At the an estimate of Ce³⁺'s light (r²SCAN+U ΔSCF and a learned potential's force constants, scaled to measurement) level, Ga2Ba4NaB8O18Br3 in P42nm shows an estimated energy of Ce³⁺'s 5d-4f emission of 3.51 eV.
According to an estimate of Ce³⁺'s light (r²SCAN+U ΔSCF and a learned potential's force constants, scaled to measurement), aragonite CaCO3 in Pnma has an estimated energy of Ce³⁺'s 5d-4f emission of 3.36 eV.
According to an estimate of Ce³⁺'s light (r²SCAN+U ΔSCF and a learned potential's force constants, scaled to measurement), Sc2BaO4 in C2/c has an estimated energy of Ce³⁺'s 5d-4f emission of 2.90 eV.
According to an estimate of Ce³⁺'s light (PBEsol ΔSCF and a learned potential's force constants, scaled to measurement), ZrYF7 in P21 (remark: in a strongly distorted host) has an estimated energy of Ce³⁺'s 5d-4f emission of 3.90 eV.
According to an estimate of Ce³⁺'s light (r²SCAN+U ΔSCF and a learned potential's force constants, scaled to measurement), SnSr4O6 in R-3c has an estimated energy of Ce³⁺'s 5d-4f emission of 2.22 eV.
According to an estimate of Ce³⁺'s light (PBEsol ΔSCF and a learned potential's force constants, scaled to measurement), BaSrZnS3 in Pnma has an estimated energy of Ce³⁺'s 5d-4f emission of 2.86 eV.
At the an estimate of Ce³⁺'s light (r²SCAN+U ΔSCF and a learned potential's force constants, scaled to measurement) level, K2LuCO7P in P21/m shows an estimated energy of Ce³⁺'s 5d-4f emission of 3.77 eV.
At the an estimate of Ce³⁺'s light (r²SCAN+U ΔSCF and a learned potential's force constants, scaled to measurement) level, Ca4AsCl5 in C2/m shows an estimated energy of Ce³⁺'s 5d-4f emission of 2.43 eV.
According to an estimate of Ce³⁺'s light (r²SCAN+U ΔSCF and a learned potential's force constants, scaled to measurement), BaGa(BO3)F2 in P63/m has an estimated energy of Ce³⁺'s 5d-4f emission of 4.68 eV.
According to an estimate of Ce³⁺'s light (r²SCAN+U ΔSCF and a learned potential's force constants, scaled to measurement), monoclinic YKRb2F6 has an estimated energy of Ce³⁺'s 5d-4f emission of 3.56 eV.
At the an estimate of Ce³⁺'s light (PBEsol ΔSCF and a learned potential's force constants, scaled to measurement) level, barium magnesium pyrophosphate (BaMgP2O7) in P21/c shows an estimated energy of Ce³⁺'s 5d-4f emission of 4.28 eV.
At the an estimate of Ce³⁺'s light (PBEsol ΔSCF and a learned potential's force constants, scaled to measurement) level, SrTlAsO4 in P212121 shows an estimated energy of Ce³⁺'s 5d-4f emission of 3.31 eV.